Calculations on an Au substitutional on Mg (Au_Mg) (site 2 of 3) in HgMg3S6Zn2 (Cm) (on 1 of 9 sublattice sites) with r2SCAN yield a total magnetic moment per cell of 1 Bohr magnetons and a maximum atom-resolved spin moment of 0.279 Bohr magnetons.
Calculations on NbPSc (0 1 0) (Pnma) (thickness t = 7.1 Å) with r2SCAN yield a calculated VBM–CBM gap of 0.00 eV.
Calculations on AuCaGeY (1 1 0) (F-43m) (thickness t = 7.5 Å) with HSE06 yield an electron work function of 3.42 eV.
Calculations on a P substitutional on N (P_N) (next to 3 Hf and 3 V) in Ga2HfN2V3 (P3m1) (on 1 of 8 sublattice sites) with PET-MAD-S 1.6 (machine-learned potential) yield an energy of substitution of 2.76 eV.
With HSE06, we obtain for CaCoF4 (I41/a) a magnetic moment of 0.50 μ_B/atom.
Calculations on Ba8GaFe3Se4 (Cm) with r2SCAN yield a magnetic moment of 0.41 μ_B/atom.
With r2SCAN, we obtain for a neutral vacancy on the Cs sublattice (V_Cs) in cubic cesium cadmium chloride (40-atom supercell, elemental reference states) a formation enthalpy of 6.11 eV.
Calculations on MgPPd3 (0 1 0) (P21/m) (thickness t = 5.9 Å) with HSE12s yield an electron work function of 4.22 eV.
Measurements on Ni3V2O8 (Cmce) find a band gap of 2.35 eV (Kagome staircase, commensurate antiferromagnetic state, single crystal, 1.6 K, optical absorption). With BLYP, we obtain for kagome-staircase nickel orthovanadate a calculated widest gap in the density of states around EF of 0.656 eV and a calculated HOMO-LUMO gap of 0.656 eV.
Calculations on AsGe5La8 (I-4) with r2SCAN yield a D(E) averaged from about 0.4 eV below to about 0.4 eV above EF of 0.632 states/eV per atom.
In the lab, CdGeO3 (C2/c) shows a volume of 12.98 Å³/atom (diffraction). With r2SCAN, we obtain for cadmium metagermanate (CdGeO3) (R-3c) a volume of 10.4 Å³ per atom.
Calculations on FeIrTa3V3 (R3) with PET-OMat-S (machine-learned potential) yield a bulk modulus K of 218 GPa.
Calculations on a Cl substitutional on O (Cl_O) (site 3 of 3) in C2LaLiO6 (C2/c) (on 1 of 24 sublattice sites) with r2SCAN+D3(BJ) yield a total magnetic moment per cell of 1 Bohr magnetons and a maximum atom-resolved spin moment of 0.241 Bohr magnetons.
Calculations on Hf2N6YZr3 (C2/m) with HISS yield a calculated VBM–CBM gap of 0.00 eV.
Calculations on Au5Cu (1 1 0) (P4/mmm) (thickness t = 4.0 Å) with r2SCAN yield an average nearest-neighbour interatomic distance of 2.743 Å, a slab thickness between the outermost nuclei of 2.068 Å and a closest atom–atom distance of 2.602 Å.
Calculations on the (111) surface of Fe2Rh6B (Fm-3m) (17.9 Å film) with PBEsol yield an average nearest-neighbour interatomic distance of 2.153 Å, a slab thickness between the outermost nuclei of 15.60 Å and a closest atom–atom distance of 1.983 Å.
With r2SCAN+D3(BJ)-ATM, we obtain for BrILi2 (0 1 0) (Cm) (thickness t = 10.8 Å) a CBM depth below vacuum of 1.72 eV.
With optB88-vdW, we obtain for a neutral O interstitial (O_i) in CuHf4Si (P4/mcc) (24-atom supercell, elemental reference states) (remark: doubtful: it includes the strain energy of another functional's geometry) a formation enthalpy of -4.62 eV.
Calculations on a Pb substitutional on In (Pb_In) (site 1 of 2) in In3O2Sr9 (P-3) (on 1 of 9 sublattice sites) with HSEsol yield a D(E) averaged from about 0.4 eV below to about 0.4 eV above EF of 0.654 states/eV per atom.
With HSE06, we obtain for neutral interstitial In (In_i) in In4Rh (P2/m) (30 atoms/cell) a D(E) averaged from about 0.4 eV below to about 0.4 eV above EF of 0.421 states/eV per atom.
Calculations on BeCl3Rb (Cmc21) with TASK yield a hole conductivity effective mass (directional harmonic mean) of 2.397 m_e.
With r2SCAN+D3(BJ)-ATM, we obtain for a P substitutional on Te (P_Te) in K2PtTe2 (C2/m) (on 1 of 14 sublattice sites) a total magnetic moment per cell of 1 Bohr magnetons and a maximum atom-resolved spin moment of 0.295 Bohr magnetons.
Calculations on a neutral vacancy on the Mo sublattice (V_Mo) in Ge2Mo3SiTi3 (P31m) (27-atom supercell, elemental reference states) with PBEsol yield a formation enthalpy of 1.57 eV.
Calculations on GaTiZn (11-20) (P-6m2) (thickness t = 8.4 Å) with rev-vdW-DF2 yield an electron work function of 4.63 eV.